First-principles data

HSE06 hybrid DFT gives the (100) face of orthorhombic ZrTiAs<sub>2</sub>Te<sub>2</sub> (space group Imm2) (5.4 Å slab) an electronic density of states near the Fermi level (within about 0.2 eV) of 0.390 states/eV per atom.

DD-r²SCANH gives monoclinic Ag<sub>3</sub>PtF<sub>7</sub> (space group Cm) a calculated largest E<sub>g</sub> near the Fermi energy of 4.137 eV and a calculated gap between the highest occupied and lowest unoccupied levels of 4.137 eV.

DFT-LDA gives Se<sub>S</sub> (site 2 of 3) in monoclinic ZrS<sub>2</sub> (space group C2/m) (doped with 4.17% selenium) a calculated largest E<sub>g</sub> near the Fermi energy of 0.896 eV and a calculated gap between the highest occupied and lowest unoccupied levels of 0.896 eV. In experiments on undoped ZrS2 (1T, P-3m1), the band gap is 1.7 eV.

GGA-PBEsol gives tetragonal Rb<sub>3</sub>IrO<sub>4</sub> (space group I4/mmm) an elastic constant C<sub>13</sub> of 16.01 GPa, an elastic constant C<sub>33</sub> of 39.91 GPa, an elastic constant C<sub>44</sub> of 10.93 GPa, a largest local magnetic moment (spin contribution) of 0.747 μ_B and a Poisson's ratio ν<sub>H</sub> in the Hill approximation of 0.282.

r2SCAN meta-GGA predicts that the (110) face of tetragonal Sc<sub>2</sub>HfIr<sub>3</sub> (space group P4/mmm) (6.6 Å slab) (remark: doubtful) has an electronic density of states near the Fermi level (within about 0.2 eV) of 0.622 states/eV per atom.

GGA-PBEsol predicts that Pb substituting for Sn in chalcopyrite ZnSnP2 (space group I-42d) (1 in 10) has a calculated largest E<sub>g</sub> near the Fermi energy of 0.654 eV and a calculated gap between the highest occupied and lowest unoccupied levels of 0.654 eV. Experiment gives undoped ZnSnP2 (I-42d) a band gap of 1.45 eV (298 K).

r²SCAN+SOC predicts that Zn<sub>In</sub> (site 2 of 2) in tetragonal Pd<sub>12</sub>AuIn<sub>3</sub> (space group P4/mmm) (1/6 substitution) (remark: doubtful: it includes the strain energy of another functional's geometry) has a substitution energy of 0.69 eV.

r2SCAN meta-GGA gives the (100) surface of Tl2HgGeTe4 (space group I-42m) (4.2 Å film) an E<sub>vac</sub> − E<sub>VBM</sub> of 5.20 eV.